At the r2SCAN level, TmZnAsS in R-3m, #166 shows a volume of 21.3 Å^3/atom.
At the r2SCAN level, YPdAl$_2$ in Cmcm, #63 shows a volume of 19.0 Å^3/atom.
At the r2SCAN+rVV10 level, CsBiS$_2$ in C2/c, #15 shows a volume of 36.4 Å^3/atom.
According to r2SCAN+rVV10, TeO$_3$ (tellurium(VI) oxide) in Cmcm, #63 has a volume of 12.7 Å^3/atom. As measured, TeO3 (R-3c) has a volume of 11.27 Å³/atom (diffraction).
According to r2SCAN, La$_2$FeGa$_{10}$ in I4/mmm, #139 has a volume of 19.3 Å^3/atom.
At the PBE level, SrTa$_2$O$_6$ (strontium metatantalate) in P4/mmm, #123 shows a volume of 14.0 Å^3/atom. In experiments on SrTa2O6 (Pnma), the volume is 13.12 Å³/atom (diffraction).
At the r2SCAN+rVV10 level, Ac$_2$Te$_2$ClF in P4/nmm, #129 shows a volume of 28.1 Å^3/atom.
According to r2SCAN+U, FeRu(PO$_4$)$_2$ in C2/m, #12 has a volume of 11.3 Å^3/atom.
According to r2SCAN, TlPbP$_2$Se$_6$ in Pc, #7 has a volume of 26.8 Å^3/atom.
According to PBE, FeF$_4$ (iron(IV) fluoride) in P-1, #2 has a volume of 14.3 Å^3/atom.
According to r2SCAN+rVV10, MnS$_2$ (manganese disulphide) in P-3m1, #164 has a volume of 18.3 Å^3/atom. Measurements on MnS2 (Pa-3) find a volume of 18.76 Å³/atom (diffraction).
At the r2SCAN level, Gd2O2Se in P-3m1 shows a volume of 18.0 Å^3/atom. As measured, Gd2O2Se (P-3m1) has a volume of 17.81 Å³/atom (diffraction).